LDA gives cubic nickel arsenic sulfide (P213) a calculated energy gap of 0.00 eV.

PBE predicts that tetragonal RuTaAl2 (I4/mmm) has a mean atomic volume of 15.5 Å³ per atom.

PBEsol gives hexagonal lanthanum lutetium oxide (P-6m2) a calculated energy gap of 1.76 eV. When LaLuO3 (perovskite, Pnma) is measured, the optical gap is 5.6 eV.

SCAN gives ZrPtGe (F-43m) an effective mass of electrons of 1.09 mₑ.

PBE gives 3R-ScCuO2 an effective mass of electrons of 0.71 mₑ.

PBEsol predicts that wurtzite boron arsenide (P63mc) has a speed of sound (shear waves, polycrystal) of 4.985 km s⁻¹ and a ΘD (elastic) of 682.2 K. In the lab, BAs (zincblende, F-43m) shows a Debye temperature of 800 K.

PBEsol predicts that Rb (Im-3m) (at 1.5 GPa) has a unit cell dimension a of 5.044 Å, a crystal density of 2.212 g/cc, a mean NN distance of 4.368 Å, a d_min(Rb–first shell) of 4.368 Å, a distance from rubidium to the furthest atom in its first coordination sphere of 4.368 Å and a relative change in volume ΔV/V0 of -25.56 %. Experiment gives Rb (Im-3m) at ambient pressure a density of 1.53 g/cm³ (at STP). Experiment gives Rb (bcc, A2, Im-3m) at ambient pressure a = 5.7 Å (273 K).

PET-OMAD-S (machine-learned potential) gives scheelite-type lead molybdate a mean atomic volume of 14.7 Å³ per atom. When it is measured, the volume is 14.88 Å³/atom (diffraction).

PBE+SOC predicts that tetragonal Hf2Ge (I4/mcm) ((001)-plane biaxial strain: +0.75%) has a calculated energy gap of 0.00 eV. Experimentally, unstrained Hf2Ge (I4/mcm) has a band gap of 0 eV (metallic, no gap).

PET-OMAD-S (machine-learned potential) predicts that cubic ordered ScAs0.75P0.25 (Pm-3m) has a formation energy of -1.45 eV per atom.

PBEsol gives trigonal HgZn2S3 (P3m1) a ΘD (elastic) of 259.1 K.

PET-OMAD-S (machine-learned potential) gives Nb3V (Fm-3m) a bulk elastic modulus of 148 GPa.

GW (G0W0@PBE) gives rock-salt calcium sulfide (+1.6% equibiaxial strain in (111), other strain components zero) a calculated energy gap of 4.13 eV. As measured, unstrained CaS (Fm-3m) has a band gap of 4.4 eV.

PBEsol gives BN (F-43m) an elastic stiffness c44 of 459.8 GPa, a Poisson's ratio νH in the Hill approximation of 0.122, a Vickers hardness predicted by an empirical model of 58.89 GPa, an aggregate compressional wave velocity VP of 16.06 km s⁻¹, a speed of sound (shear waves, polycrystal) of 10.54 km s⁻¹ and a ΘD (elastic) of 1905 K. Experiment gives it a C44 of 480 GPa (cubic), a Poisson's ratio of 0.121 (cubic, 298 K, isotropic aggregate average from single-crystal elastic constants), a Knoop hardness of 4700 kgf/mm² (cubic), a longitudinal speed of sound of 16000 m/s, or 16 km/s (zinc blende, orientational average, inelastic X-ray scattering), a transverse speed of sound of 10780 m/s (zinc blende, average calculated from measured elastic moduli) and a Debye temperature of 1700 K (zincblende).

PET-MAD-S 1.6 (machine-learned potential) gives rhombohedral MoVC2 (R3m) a mean atomic volume of 12.1 Å³ per atom.

PBEsol gives HgCdTe2 (P-4m2) (remark: doubtful) an average linear thermal expansion coefficient at 300 K of 5.418 10⁻⁶/K.

r2SCAN gives B2NAs (P-4m2) a unit cell dimension a of 2.990 Å, a cell length c of 4.280 Å, a crystal density of 4.795 g/cc, a mean NN distance of 1.783 Å, a d_min(N–first shell) of 1.719 Å and a distance from nitrogen to the furthest atom in its first coordination sphere of 1.719 Å.

PBEsol gives cubic BaF2 (Fm-3m) (at 8 GPa) (remark: without LO-TO splitting) a highest Γ-point phonon frequency of 288 1/cm. As measured, BaF2 (fluorite, Fm-3m) at ambient pressure has a highest zone-centre phonon of 240.9 cm⁻¹ (single crystal, 300 K, Raman spectroscopy).

HSE06@PBE gives rhombohedral NaInSe2 (R-3m) a calculated smallest valence-to-conduction band gap at the same k-point of 2.075 eV.

LDA gives orthorhombic TaMoN2 (Pmm2) a density of states N(E) averaged over approximately EF ± 0.2 eV of 0.385 states/eV per atom and an average Fermi velocity of 4.419 10⁵ m/s.

r2SCAN gives KNa3I4 (Pm-3m) (remark: doubtful: it includes the strain energy of another functional's geometry) a formation energy referenced to the Fm-3m phases of NaI and KI of 29.73 meV per atom.

PBEsol gives B2 PdCu (remark: doubtful) a bulk resistivity at room temperature of 4.4 micro-ohm cm. As measured, it has a resistivity of 5.48 μΩ cm (polycrystal, 295 K, resistometry).

AM05 predicts that tetragonal CaNi2P2 (I4/mmm) has a mean atomic volume of 13.8 Å³ per atom.

HSE06@PBE gives InAlN2 (P3m1) (-1.2% biaxial strain in the (10-10) plane) a calculated energy gap of 2.10 eV. In experiments on Al0.5In0.5N (alloy, wurtzite, P63mc), the optical gap is 2.56 eV (film, sputtered on sapphire, degenerate n-type 10^20-10^21 cm-3, Burstein-Moss shifted).